Compound & Space group & System & lab value & Theory & Result \\
\hline
PbCdSSe & R3m & +1.5% biaxial strain in the (0001) plane & - & r2SCAN+rVV10 & length of lattice vector a 4.078 Å; cell length c 20.76 Å; mass per unit volume 7.176 g/cm³; average nearest-neighbor distance ⟨d$_{NN}$⟩ 2.836 Å; smallest first-neighbour distance of lead 3.027 Å; maximum first-shell Pb–neighbour separation r$_{max}$ 3.070 Å \\
Pb$_4$GeSn$_3$ & P2 & -2% uniaxial strain along [001] & - & r²SCAN & length of lattice vector a 6.675 Å; unit cell dimension b 6.704 Å; cell length c 6.550 Å; mass per unit volume 7.125 g/cm³; average nearest-neighbor distance ⟨d$_{NN}$⟩ 2.802 Å; smallest first-neighbour distance of lead 2.786 Å \\
rutile cobalt(II) fluoride & - & - & a = 4.7, c = 3.19 Å (rutile), density = 4.46 g/cm³ (298 K) & GGA-PBEsol & length of lattice vector a 4.639 Å; cell length c 3.156 Å; mass per unit volume 4.740 g/cm³; average nearest-neighbor distance ⟨d$_{NN}$⟩ 1.986 Å \\
SnSi$_7$C$_8$ & P3m1 & - & - & GGA-PBE & length of lattice vector a 3.161 Å; cell length c 20.78 Å; mass per unit volume 3.800 g/cm³; average nearest-neighbor distance ⟨d$_{NN}$⟩ 1.909 Å \\
Ba$_5$Co$_2$Cr$_3$O$_{14}$ & P1 & - & - & PBE+U & length of lattice vector a 5.820 Å; unit cell dimension b 5.823 Å; cell length c 12.13 Å \\
CsHgSbSe$_3$ & Cmc2$_1$ & -2% biaxial strain in the (100) plane & - & DFT-LDA & length of lattice vector a 4.275 Å; unit cell dimension b 14.94 Å; cell length c 10.88 Å; mass per unit volume 6.617 g/cm³; average nearest-neighbor distance ⟨d$_{NN}$⟩ 2.780 Å; smallest first-neighbour distance of cesium 3.472 Å \\
Ni2AsBr & P-4m2, no. 115 & - & - & GGA-PBEsol & length of lattice vector a 3.265 Å; cell length c 6.690 Å; mass per unit volume 6.337 g/cm³; average nearest-neighbor distance ⟨d$_{NN}$⟩ 2.299 Å; smallest first-neighbour distance of nickel 2.260 Å; maximum first-shell Ni–neighbour separation r$_{max}$ 2.417 Å \\
In$_4$Se$_3$S & - & nanosheet & - & GGA-PBE & length of lattice vector a 4.044 Å; unit cell dimension b 6.997 Å; average nearest-neighbor distance ⟨d$_{NN}$⟩ 2.634 Å; height difference Δz between the highest and lowest atoms 5.426 Å; smallest first-neighbour distance of selenium 2.671 Å; maximum first-shell Se–neighbour separation r$_{max}$ 2.687 Å \\
Bi$_2$SbTe$_3$ & P3m1 & - & - & PBE+D3(BJ) & length of lattice vector a 4.373 Å; cell length c 23.68 Å; mass per unit volume 7.814 g/cm³; average nearest-neighbor distance ⟨d$_{NN}$⟩ 3.070 Å \\
BaVO$_2$S & Pmm2 & - & - & GGA-PBEsol & length of lattice vector a 3.737 Å; unit cell dimension b 4.494 Å; cell length c 5.041 Å; mass per unit volume 4.948 g/cm³; average nearest-neighbor distance ⟨d$_{NN}$⟩ 2.125 Å; smallest first-neighbour distance of sulfur 2.342 Å \\
WMo$_3$O$_{12}$ & Pm & -1.5% uniaxial strain along [100] & - & rVV10 & length of lattice vector a 3.848 Å; unit cell dimension b 3.742 Å; cell length c 14.25 Å; mass per unit volume 5.371 g/cm³; average nearest-neighbor distance ⟨d$_{NN}$⟩ 1.786 Å; smallest first-neighbour distance of molybdenum 1.687 Å \\
1T-tin diselenide & P-3m1 & at 6 GPa & SnSe2 (P-3m1) at ambient pressure: a = 3.811, c = 6.141 Å (diffraction); SnSe2 (trigonal, P-3m1) at ambient pressure: density = 6.01 g/cm³ & PBE+D3(BJ) & length of lattice vector a 3.768 Å; cell length c 5.479 Å; mass per unit volume 6.819 g/cm³; average nearest-neighbor distance ⟨d$_{NN}$⟩ 2.692 Å; smallest first-neighbour distance of selenium 2.692 Å; maximum first-shell Se–neighbour separation r$_{max}$ 2.692 Å \\
WAg & Pm-3m & - & - & GGA-PBEsol & length of lattice vector a 3.175 Å; mass per unit volume 15.13 g/cm³; average nearest-neighbor distance ⟨d$_{NN}$⟩ 2.750 Å \\
eta2-AlCu & - & +1.2% biaxial strain in the (001) plane & unstrained AlCu (η, C2/m): density = 5.31 g/cm³ & DFT-LDA & length of lattice vector a 11.99 Å; unit cell dimension b 4.071 Å; cell length c 6.764 Å; mass per unit volume 5.588 g/cm³; average nearest-neighbor distance ⟨d$_{NN}$⟩ 2.436 Å; smallest first-neighbour distance of aluminum 2.366 Å \\
Fe3Co2Ni & P4/mmm & +1% uniaxial strain along [001] & - & DFT-LDA & length of lattice vector a 2.797 Å; cell length c 8.113 Å; mass per unit volume 9.004 g/cm³; average nearest-neighbor distance ⟨d$_{NN}$⟩ 2.390 Å; smallest first-neighbour distance of iron 2.385 Å; maximum first-shell Fe–neighbour separation r$_{max}$ 2.797 Å \\
W$_2$MoSi$_6$ & Fmmm & -0.75% uniaxial strain along [001] & - & GGA-PBEsol & length of lattice vector a 4.530 Å; unit cell dimension b 7.829 Å; cell length c 13.48 Å; mass per unit volume 8.783 g/cm³; average nearest-neighbor distance ⟨d$_{NN}$⟩ 2.589 Å; smallest first-neighbour distance of molybdenum 2.590 Å \\